[PBE] Mn2LaGe2 [No. 139], under biaxial strain of -1.5% in the (001) plane: N(E) within ~0.2 eV of EF = 0.664 states/eV per atom, near-EF spin polarization = -27.32 %, max. atomic spin moment ms = 2.145 μB, elastic strain energy = 4.804 meV per atom, average in-plane stress (tensile positive) = -2.658 GPa [lab value: unstrained Mn2LaGe2 (I4/mmm): ordered moment = 3 μB (for Mn, 2 K, neutron diffraction)]
[r²SCAN] half-Heusler MnNiSb, at 10 gigapascals: N(E) within ~0.2 eV of EF = 0.206 states/eV per atom, ⟨vF⟩ = 9.513 10⁵ m/s, near-EF spin polarization = 94.01 %, max. atomic spin moment ms = 3.786 μB [lab value: MnNiSb (half-Heusler, F-43m) at ambient pressure: ordered moment = 3.85 μB (for Mn, spin moment only, XMCD sum rules)]
[optB88-vdW] Zr2NTe [No. 123]: N(E) within ~0.2 eV of EF = 0.776 states/eV per atom, ⟨vF⟩ = 5.738 10⁵ m/s
[PBE] HfNbO4 [No. 65]: N(E) within ~0.2 eV of EF = 0.488 states/eV per atom